Computed values

At the r2SCAN+rVV10 level, the (30-1) surface of YSc3O6 (P21/m) shows an EA (semi-local DFT) of 3.54 eV and a semilocal IP of 6.70 eV. According to HSE06, Rb2ZnSnTe4 (I-4) has a formation enthalpy of -0.74 eV atom⁻¹. Experiment gives CaO (Fm-3m) a volume of 13.92 Å³/atom (298 K, diffraction). According to HSE06, rock-salt burnt lime has a volume of 13.8 Å³ per atom. According to HSE06, pyrochlore terbium titanate (remark: 4f levels left out) has a theoretical band gap of 4.49 eV. At the r2SCAN+rVV10 level, Si2(CN2)N2 (C2) (no spin) shows a calculated density of 2.32 g cm⁻³ and a cohesive energy of the solid of 6.03 eV atom⁻¹. According to HSE06, BaInNbO6Sr (No. 216) has a theoretical band gap of 5.21 eV. At the r2SCAN level, the (102) facet of Al3SiY2 (No. 25) shows a surface energy of 1.16 J/m2. According to r2SCAN, Cu3Au-type PbPt3 has a formation enthalpy of -0.12 eV atom⁻¹. According to r2SCAN, ScGaO3 (C2/m) has a volume of 11.8 Å³ per atom. At the PBEsol level, FeP15Tb16 (No. 229) shows a modulus of elasticity in shear of 57 GPa and an E-modulus of 141 GPa. According to r2SCAN, the (100) facet of Bi2O5Te (No. 39) has an anion-site hydrogen adsorption energy ΔE_ads of 0.72 eV. According to r2SCAN, delta-Ga3Ni5 has a calculated density of 9.08 g cm⁻³, an energy relative to competing phases of -3 meV atom⁻¹, a cohesive energy of the solid of 4.33 eV atom⁻¹ and an electronic DOS g(E_F) of 0.48 per eV per atom. At the r2SCAN level, GaSb2Ti5 (No. 140) shows a modulus of elasticity in shear of 74 GPa and an E-modulus of 186 GPa. According to r2SCAN, Lu2O5Zr (No. 63) has a volume of 15.1 Å³ per atom. At the r2SCAN+rVV10 level, AgMg2GaTe4 (I-42m) shows a net spin moment of 0.00 μ_B/atom. At the r2SCAN (on a learned potential's structures, which DFT didn't relax again where its forces were small, with any size correction from that potential's own relaxations) level, Ba3NiTa2O9 (barium nickel tantalate) (No. 164) shows an E_m(V_O) along the lowest-barrier path of 0.88 eV. At the r2SCAN level, HoPt6Zr (No. 225) shows a calculated density of 17.88 g cm⁻³, an energy relative to competing phases of 7 meV atom⁻¹ and an electronic DOS g(E_F) of 0.41 per eV per atom. According to r2SCAN+rVV10, kesterite AgCuSe4SnZn has a modulus of elasticity in shear of 20 GPa and an E-modulus of 54 GPa. At the r2SCAN level, clinopyroxene NaO6Si2Ti shows a formation enthalpy of -2.96 eV atom⁻¹. At the r2SCAN level, FePd5 (No. 65) shows a bulk modulus K of 185 GPa. At the r2SCAN+rVV10 level, the (001) facet of Ag2GeHgS3Te (No. 8) (remark: may be polar) shows a surface energy of 0.88 J/m2. According to r2SCAN, Al2GaP3 (No. 9) has a r2SCAN electronic dielectric constant of 7.96. According to r2SCAN, Be15O16V (No. 1) (remark: the magnetic order is undecided) has a largest atomic magnetic moment of 2.02 μ_B, a net magnetization of 0.15 T and a ferromagnetic stabilization energy relative to the lowest competing magnetic order of 0.0 meV per magnetic atom. At the G0W0 from r2SCAN (with r2SCAN's spin-orbit coupling added) level, As3In5Se3 (No. 8) shows a theoretical minimum direct band gap (G0W0+SOC) of 1.19 eV and a theoretical difference between the direct and fundamental band gaps (G0W0+SOC) of 0.00 eV. At the HSEsol level, T2-MgAl2C2 (P-3m1) shows a theoretical direct band gap of 3.82 eV, a calculated density of 3.03 g cm⁻³ and an energy relative to competing phases of -21 meV atom⁻¹. At the the study of doping limits (r2SCAN, against HSE06's band edges) level, Y3NTe3 (P21/c) shows an n-type doping limit below the conduction band minimum of -0.41 eV. At the r2SCAN level, the (10-10) facet of Ga3Y5 (No. 193) shows a surface energy of 1.14 J/m2. According to DD-RSH-CAM with spin-orbit coupling, MgS5Zn4 (No. 82) has a theoretical E_g^dir − E_g (DD-RSH-CAM) of 0.00 eV. According to r2SCAN, CrN48W7Zr24 (No. 8) has a net spin moment of 0.00 μ_B/atom. According to r2SCAN, Mo6RbSe7 (No. 148) has a calculated density of 5.99 g cm⁻³, an energy relative to competing phases of 9 meV atom⁻¹, a cohesive energy of the solid of 4.47 eV atom⁻¹ and an electronic DOS g(E_F) of 0.35 per eV per atom. According to evGW0 from r2SCAN, ilmenite magnesium metastannate has an E_g^dir (evGW₀) of 5.80 eV. At the r2SCAN level, geikielite (MgTiO3) (R-3) shows an electron effective mass of 5.28 m_e.